r²SCAN gives Mo3RbTe3 (P6_3/m, #176) a theoretical bandgap of 0.00 eV.
HSE gives OsAl15Mg8O32 (R-3m, #166) a theoretical bandgap of 2.26 eV.
DD-r2SCANH predicts that α-Li3BN2 has a theoretical bandgap of 5.88 eV.
r2SCANh gives Y16Zn7CrS32 (P-43m) a theoretical bandgap of 1.35 eV.
HSE gives CdMgSeS (P3m1, #156) a theoretical bandgap of 2.39 eV.
evGW0 gives K2NiF4-type ZnRb2F4 (I4/mmm, #139) a theoretical bandgap of 9.16 eV.
HSE gives TiHf7O16 (P2, #3) a theoretical bandgap of 5.23 eV.
r²SCAN predicts that TaTi2C3 (Pnma, #62) has a theoretical bandgap of 0.00 eV.
HSE predicts that Rb4ZrTe4 (P42/nmc) has a theoretical bandgap of 3.05 eV.
HSE predicts that ScBeLa3S7 (P6_3, #173) has a theoretical bandgap of 1.96 eV.
DD-r2SCANH with spin-orbit coupling gives Ga3Li2SbO8 (P4_332, #212) a theoretical bandgap of 6.55 eV.
DD-r2SCANH with spin-orbit coupling gives Pb6GeO8 (F-43m, #216) a theoretical bandgap of 3.88 eV.
HSE gives SnPO5H (P-1, #2) a theoretical bandgap of 5.28 eV.
r2SCAN+rVV10 gives RhSb2 (P21/c) a theoretical bandgap of 0.06 eV.
HSE predicts that SrGa2O7B2 (Cm, #8) has a theoretical bandgap of 5.76 eV.
DD-RSH-CAM with spin-orbit coupling predicts that Al2SrS4 (Fddd, #70) has a theoretical bandgap of 5.73 eV.
HSE gives Mo2K2O7 (P-1, #2) a theoretical bandgap of 4.78 eV.
an optimally tuned hybrid with spin-orbit coupling predicts that CuRbO (I4/mmm, #139) has a theoretical bandgap of 3.68 eV.
HSEsol predicts that Ag16Ga8Al8OSe31 (P1) has a theoretical bandgap of 1.75 eV.
HSE predicts that chalcopyrite-type ZnGeP2 has a theoretical bandgap of 1.89 eV. Experimentally, ZnGeP2 (I-42d) has a band gap of 2.2 eV.
DD-r2SCANH with spin-orbit coupling predicts that Ba2Sb3 (P2_1/c, #14) has a theoretical bandgap of 0.69 eV.
r2SCAN+rVV10 predicts that Ag7Mg12Sr2 (P-6, #174) has a theoretical bandgap of 0.00 eV.
r²SCAN gives NiMg2Sc (I4/mmm, #139) a theoretical bandgap of 0.00 eV.
HSEsol predicts that In8Cu7PbTe16 (I-4, #82) has a theoretical bandgap of 0.00 eV.
HSE gives BaSr15O16 (Im-3m) a theoretical bandgap of 4.55 eV.
r²SCAN predicts that MgNiSnO4 (P4122) has a theoretical bandgap of 2.05 eV.
r2SCAN0 predicts that AlPr7Cs24O24 (Cm, #8) (remark: 4f levels left out) has a theoretical bandgap of 4.12 eV.
HSE predicts that Hg4Te3S (I-42m, #121) has a theoretical bandgap of 0.00 eV.
r2SCAN+U predicts that GdNiSO7H3 (Pnma, #62) has a theoretical bandgap of 3.98 eV.
HSE gives Cs2PrF5 (Pnma) (remark: 4f levels left out) a theoretical bandgap of 8.66 eV.
HSE predicts that Hf3CrSr24O32 (P4/mmm, #123) has a theoretical bandgap of 2.86 eV.
evGW0 predicts that Sn2TiO4 (P4_2/mbc, #135) has a theoretical bandgap of 2.66 eV. Experimentally, Sn2TiO4 (P42/mbc) has a band gap of 1.5 eV (powder, surface photovoltage spectroscopy).